Task: estimate the DFT-PBE result for the (1 1 0) surface plane of Co [Fm3̄m, cubic] (d_slab = 6.1 Å).
Answer: net magnetic moment 1.72 μB per atom

Q: What does DFT-PBEsol give for the (1 1 0) surface plane of Ni₃Fe₂Mn [Pmmm, orthorhombic] (d_slab = 8.1 Å)?
A: The net magnetic moment is 1.76 μB per atom.

Q: What does hybrid DFT (HSE06) give for the (1 0 0) surface plane of CuRhF₈ [Imm2, orthorhombic] (d_slab = 9.3 Å)?
A: The net magnetic moment is 0.33 μB per atom.

Task: estimate the DFT-PBE result for CoSrO₂ [P3₁21, trigonal].
Answer: net magnetic moment 0.75 μB per atom

Task: estimate the DFT-PBEsol result for the (010) surface of CsCrCl3 [C2/m] (14.2 Å film) (remark: not the ground state).
Answer: net magnetic moment 0.80 μB per atom

Task: estimate the DFT-PBEsol result for the (010) surface of IrCo5 [Cmmm] (15.8 Å film).
Answer: net magnetic moment 1.40 μB per atom

Q: What does DFT-PBE give for the (110) surface of MnZn [Pm-3m] (8.3 Å film)?
A: The net magnetic moment is 1.57 μB per atom.

Q: What does DFT-PBEsol give for the (100) surface of rutile VO2 [P42/mnm] (6.8 Å film)?
A: The net magnetic moment is 0.33 μB per atom.

Task: estimate the PW91 result for jacobsite (MnFe₂O₄) (remark: not the ground state).
Answer: net magnetic moment 1.64 μB per atom
Measurements on it find a saturation moment per atom of 0.714 μB (spinel).

Q: What does DFT-PBEsol give for the (100) surface of CaFe2PAs [I4mm] (7.7 Å film)?
A: The net magnetic moment is 0.19 μB per atom.

Task: estimate the DFT-PBE result for MnV3Fe4Co4Si4 [P-43m].
Answer: net magnetic moment 0.62 μB per atom

Q: What does DFT (LDA) give for a (100) thin film of Cu₂Sb (roughly 8 Å in thickness, outermost Cu sites occupied by Mn)?
A: The net magnetic moment is 1.22 μB per atom.

Q: What does DFT (r2SCAN) give for the (1 0 0) surface plane of SnRh₂V [I4/mmm, tetragonal] (d_slab = 8.0 Å)?
A: The net magnetic moment is 0.42 μB per atom.

Q: What does DFT (LDA) give for a (111) thin film of Ni (roughly 10 Å in thickness, outermost Ni sites occupied by Fe)?
A: The net magnetic moment is 1.33 μB per atom.

Q: What does DFT-PBE give for Pd₃Ni₂Co₂Fe [Pm, monoclinic]?
A: The net magnetic moment is 1.10 μB per atom.

Q: What does PBE+D3(BJ) give for a sheet of YMoSe3 [P3m1] (2 layers)?
A: The net magnetic moment is 0.25 μB per atom.

Task: estimate the DFT-PBE result for Fe₄Cr₃TiS₈ [P3̄m1, trigonal] (remark: not the ground state; doubtful).
Answer: net magnetic moment 1.25 μB per atom

Task: estimate the DFT-PBEsol result for the (10-10) surface of Co2Cu [P-3m1] (6.4 Å film).
Answer: net magnetic moment 1.15 μB per atom

Q: What does DFT (LDA) give for Ni₂Fe [Pmmm, orthorhombic]?
A: The net magnetic moment is 1.26 μB per atom.
Experiment gives Ni2Fe (alloy, Fm-3m) a saturation moment per atom of 1.444 μB (2 K, SQUID).

Task: estimate the DFT-PBEsol result for the (1 1 0) surface plane of Zn₂NiMn [P4/mmm, tetragonal] (d_slab = 7.4 Å).
Answer: net magnetic moment 0.70 μB per atom

Q: What does DFT (LDA) give for a free-standing 2D crystal of TiMnS₂Br₂ [Pmm2, orthorhombic] (1L)?
A: The net magnetic moment is 0.80 μB per atom.

Task: estimate the DFT-PBEsol result for the (100) surface of CoAgIr [Imm2] (6.7 Å film).
Answer: net magnetic moment 0.88 μB per atom

Task: estimate the DFT (r2SCAN) result for the (1 1 0) surface plane of CoMnV₂ [P4/mmm, tetragonal] (d_slab = 6.1 Å) (remark: doubtful).
Answer: net magnetic moment 0.10 μB per atom

Q: What does WC give for AlMn₂B₂ MAB phase?
A: The net magnetic moment is 0.12 μB per atom.

Task: estimate the DFT-PBEsol result for the (1 0 1) surface plane of Mn₂LaSi₂ [I4/mmm, tetragonal] (d_slab = 11.1 Å).
Answer: net magnetic moment 0.83 μB per atom

Q: What does DFT (LDA) give for Fe₂AsI [P4mm, tetragonal]?
A: The net magnetic moment is 1.22 μB per atom.

Q: What does DFT-PBE give for FeCoNi [P2/m]?
A: The net magnetic moment is 1.64 μB per atom.
As measured, Fe0.333Co0.333Ni0.333 (alloy, Fm-3m) has a saturation moment per atom of 1.702 μB (5 K, SQUID magnetometry).

Q: What does revPBE give for Au₂Pd₂Pt₃Ni [Fmm2, orthorhombic]?
A: The net magnetic moment is 0.19 μB per atom.

Q: What does DFT-PBE give for FeGa2F9 [P-3m1]?
A: The net magnetic moment is 0.42 μB per atom.

Q: What does DFT-PBE give for the (1 1 1) surface plane of L12 PdFe₃ (d_slab = 4.3 Å)?
A: The net magnetic moment is 2.17 μB per atom.

Q: What does DFT (r2SCAN) give for a (110) film of Mn2PdNi (about 8 Å thick (on the ordered crystal's own axes))?
A: The net magnetic moment is 2.28 μB per atom.

Q: What does DFT (r2SCAN) give for the (0 1 0) surface plane of CoMnSi [Pnma, orthorhombic] (d_slab = 5.3 Å)?
A: The net magnetic moment is 1.47 μB per atom.